Compound & Symmetry & Case & expt. & Theory & V/N [A^3/atom] \\
\hline
ZrTiPd2 & P4/mmm, no. 123 & biaxially strained by -1% in the (001) plane & - & LAK & 17.7 \\
chalcopyrite lithium indium ditelluride & - & - & - & MACE-MPA-0+D3(BJ) (machine-learned potential) & 31.6 \\
Ti6O & P-31m, no. 162 & biaxially strained by -2.4% in the (11-20) plane & unstrained Ti6O (P-31m): volume = 15.43 Å³/atom (diffraction) & DFT (r2SCAN) & 14.8 \\
VSi & P2_13, no. 198 & - & - & HISS & 12.7 \\
La2Pd2O7 & Fd-3m & - & - & DFT (r2SCAN) & 13.2 \\
Ga2TeS & R3m, no. 160 & - & - & PBEsol+D3 & 25.3 \\
BaZrO3 & I4/mcm & - & BaZrO3 (Pm-3m): volume = 14.73 Å³/atom (diffraction) & r²SCAN0 & 14.7 \\
MgZn3SeTe3 & R3m, no. 160 & - & - & SG4 & 27.5 \\
Ba4BiI5 & Immm, no. 71 & - & - & PET-OMat-S+D3(BJ) (machine-learned potential) & 48.3 \\
Zr3Cr2C2N3 & I4mm, no. 107 & - & - & DFT (PBEsol) & 11.0 \\
C2H7NS & Cc, no. 9 & 4.5 GPa & C2H7NS (Cc) at ambient pressure: volume = 9.54 Å³/atom (193 K, diffraction) & r²SCAN+D3(BJ) & 7.6 \\
Ti3Mo2Al & P4/mmm, no. 123 & 8 GPa & - & optB88-vdW & 15.4 \\